When PtPd2Cu6 (space group C2/m, No. 12) is calculated with MACE-MPA-0 (machine-learned potential), the V/N is 13.2 Å³ per atom. When Si5C3 (space group P-4m2, No. 115) (at p = 6 GPa) is calculated with vdW-DF-C09, the V/N is 11.7 Å³ per atom. When YTiZr6Cu4 (space group I4mm, No. 107) is calculated with DFT (r2SCAN), the V/N is 19.4 Å³ per atom. When unstrained Cu (Fm-3m) is measured, the volume is 11.81 Å³/atom (diffraction). We ran DFT (r2SCAN) on fcc copper (uniaxial strain ε = -1.5% along [001]) and found that its V/N is 11.4 Å³ per atom. When MgGaF5 (space group P-1) is calculated with DFT-PBEsol, the V/N is 12.5 Å³ per atom. We ran DFT-PBEsol on Cu4Hg2SiGeS4Se4 (space group P1, No. 1) (at p = 2 GPa) and found that its V/N is 20.2 Å³ per atom. We ran r²SCAN+rVV10 on Ta3WSeTe7 (space group R3m) and found that its V/N is 26.3 Å³ per atom. We ran PET-OMAD-S (machine-learned potential) on MgHg2Zn2S5 (space group C2221, No. 20) and found that its V/N is 22.2 Å³ per atom. We ran DFT-PBEsol on Y5Rh2O12 (space group C2/m, No. 12) (at p = 8 GPa) and found that its V/N is 12.3 Å³ per atom. We ran rev-vdW-DF2 on PoBiBr (space group P3m1) (+1% uniaxial strain along [11-20]) and found that its V/N is 35.9 Å³ per atom. When PbSe2 (space group Pbcn) is calculated with DFT (r2SCAN), the V/N is 31.2 Å³ per atom. We ran DFT-PBEsol on LaScPtPdZn4 (space group Amm2) and found that its V/N is 17.8 Å³ per atom. Experiment gives RhIn (Pm-3m) a volume of 16.32 Å³/atom (diffraction). We ran DFT (r2SCAN) on CsCl-type RhIn (space group Pm-3m) and found that its V/N is 16.5 Å³ per atom. We ran PET-OMAD-S (machine-learned potential) on Ga2In2P3As (space group Cmm2, No. 35) (P1 ordered phase) and found that its V/N is 23.3 Å³ per atom. When Mg4HgPbSe4Te2 (space group Cm, No. 8) ((010)-plane biaxial strain: +3%) is calculated with DFT (r2SCAN), the V/N is 31.4 Å³ per atom. When stannite Cu2CdSnS4 (space group I-42m) (-0.5% uniaxial strain along [110]) is calculated with hybrid DFT (HSE06), the V/N is 21.5 Å³ per atom. We ran rev-vdW-DF2 on MgCdSn4O6 (space group Pm, No. 6) and found that its V/N is 18.1 Å³ per atom. When ZnCoS2 (space group P-4m2, No. 115) is calculated with DFT (LDA), the V/N is 16.6 Å³ per atom. We ran DFT-PBEsol on Np2Ni2In (space group P4/mbm) (+1.2% uniaxial strain along [110]) (remark: not the ground state) and found that its V/N is 18.4 Å³ per atom. We ran PET-MAD-S 1.6 (machine-learned potential) on Nb15Co (space group Cmmm, No. 65) (uniaxial strain ε = -0.8% along [010]) and found that its V/N is 17.6 Å³ per atom. When unstrained AlAs (F-43m) is measured, the volume is 22.67 Å³/atom (diffraction). We ran GFN1-xTB (tight binding) on zinc blende aluminium arsenide ((001)-plane biaxial strain: -3%) and found that its V/N is 21.1 Å³ per atom. When Ga2Sn4BiAs (space group Aem2, No. 39) ((001)-plane biaxial strain: +1.2%) is calculated with DFT (r2SCAN), the V/N is 31.9 Å³ per atom. We ran r²SCAN+SOC on Ag6ZnGa (space group P4/mmm, No. 123) and found that its V/N is 16.7 Å³ per atom. When unstrained Bi2Te3 (R-3m) is measured, the volume is 33.95 Å³/atom (diffraction). When dibismuth tritelluride (space group P-3m1, No. 164) ((0001)-plane biaxial strain: -2%) is calculated with PET-OMAD-S+D3(BJ) (machine-learned potential), the V/N is 31.3 Å³ per atom. When NbZrW2C4 (space group P2/m, No. 10) is calculated with PET-OMAD-S (machine-learned potential), the V/N is 10.9 Å³ per atom. When Cu2HgGeSeTe3 (space group Cm, No. 8) is calculated with CHGNet 0.3.0 (machine-learned potential), the V/N is 28.0 Å³ per atom. When SiGe (space group P3m1, No. 156) is calculated with hybrid DFT (HSE06), the V/N is 21.4 Å³ per atom. Experiment gives FeB2 (P6/mmm) a volume of 8.12 Å³/atom (diffraction). We ran rMS-RPBEl on iron diboride (space group R-3m, No. 166) and found that its V/N is 7.5 Å³ per atom. We ran DFT (r2SCAN) on Ca2HgO3 (space group P-3m1, No. 164) and found that its V/N is 14.1 Å³ per atom. We ran GAM on Ru3Ni2GeSi4 (space group Amm2, No. 38) and found that its V/N is 11.8 Å³ per atom. We ran DFT-PBEsol on FeMnO3 (space group P21/m) and found that its V/N is 10.2 Å³ per atom. We ran DFT-PBEsol on Zr6CuZn (space group Pm-3, No. 200) and found that its V/N is 19.5 Å³ per atom.